First-principles data

H₈RuTi₃ (space group Pm3̄m) was studied in DFT (r2SCAN), where its bulk modulus B equals 163 GPa. AsRhZr (space group F4̄3m) was studied in DFT (r2SCAN), where its density equals 7.99 g/cm³, its energy relative to competing phases equals 11 meV per atom and its E_coh equals 5.81 eV atom⁻¹. Within DFT (PBE), Si2O3F2 (space group Fdd2) is found to have a cell volume per atom of 17 A^3/atom. Be₂C₂Si (space group P4̄m2) was studied in hybrid DFT (HSE06), where its calculated minimum direct band gap equals 1.80 eV. Mn2FeB2 (space group P4/mbm) was studied in DFT (r2SCAN), where its magnetic moment per atom equals 1.3 Bohr magnetons per atom. CaHMnP (space group P4/nmm) was studied in r2SCAN+rVV10, where its density equals 3.39 g/cm³, its energy relative to competing phases equals -48 meV per atom and its E_coh equals 3.81 eV atom⁻¹. Cu₃O₁₂Re₂W₂ (space group C2/m) was studied in DFT (r2SCAN), where its density equals 9.03 g/cm³, its energy relative to competing phases equals 143 meV per atom, its E_coh equals 5.62 eV atom⁻¹ and its DOS at the Fermi level equals 0.34 per eV per atom. YCl2 (space group I4/mmm) was studied in DFT (PBE), where its cell volume per atom equals 27 A^3/atom. Within DFT (r2SCAN), Bi₃LiNa₅ (space group C2) is found to have a ΔHf of -0.5 eV atom⁻¹. Within DFT (r2SCAN), Ba2NH (space group R-3m) is found to have a calculated VBM–CBM gap of 1.4 eV. BaTa2O6 (space group Amm2) was studied in DFT (r2SCAN), where its magnetic moment per atom equals 0.0 Bohr magnetons per atom. Within DFT (r2SCAN), Si₃Ti₂Zr₃ (space group P6₃/mcm) is found to have a magnetic moment per atom of 0.0 Bohr magnetons per atom. Within DFT (r2SCAN), GeLaMn₆O₁₂ (space group P1̄) is found to have a ΔHf of -2.3 eV atom⁻¹. Within PBEsol+DMFT at 600 K with a fixed double counting, Co₂FeTi (space group Fm3̄m) (double counting: fixed, kelvin: 600) is found to have a magnetic-ion contribution to the states at the poorer edge of the DMFT gap (0 if there is no gap or a wide band sets it) of 0.0 %. Within DFT (r2SCAN), CaBeSi (space group I41md) is found to have a bulk modulus B of 68 GPa. Within r2SCAN+rVV10, KMoO₆V (space group P1̄) is found to have an elastic shear modulus of 17 GPa and a modulus of elasticity of 43 GPa. Within DFT (r2SCAN), N₂NiTi₂ (space group I4/mmm) is found to have an elastic shear modulus of 155.4 GPa and a modulus of elasticity of 388 GPa. Within DFT (r2SCAN), As₂FeNi (space group Pmma) is found to have a maximum local magnetic moment of 2.38 μ_B, a saturation magnetisation μ_0M_s of 0.00 T, a magnitude of the spin polarization at the Fermi level of 0.0 % and a FM stabilisation energy against the most favourable competing order of -24 meV per magnetic atom. MgNbO3F (space group Pc) was studied in DFT (r2SCAN), where its cell volume per atom equals 11 A^3/atom. Measurements on Ni3O8V2 (Cmce) find an ordered moment of 2.28 μB (single crystal, for Ni, 0.1 K, single-crystal neutron diffraction). Ni₃O₈V₂ (space group R3̄m) was studied in r2SCAN+U, where its maximum local magnetic moment equals 1.69 μ_B, its saturation magnetisation μ_0M_s equals 0.17 T and its FM stabilisation energy against the most favourable competing order equals -1 meV per magnetic atom. Within DFT (PBE), Ga₂MgSm₂ (space group P4/mbm) is found to have a ΔHf of -0.5 eV atom⁻¹. Within DFT (PBE), Os₂Ta (space group Fd3̄m) is found to have a magnetic moment per atom of 0.0 Bohr magnetons per atom. CeGeO₈Zr₂ (space group I4̄2m) was studied in DFT (r2SCAN), where its density equals 6.15 g/cm³, its energy relative to competing phases equals 38 meV per atom and its E_coh equals 6.72 eV atom⁻¹. LuMoO4(OH) (space group P21/c) was studied in DFT (r2SCAN), where its high-frequency dielectric constant ε∞ (r2SCAN) equals 3.86.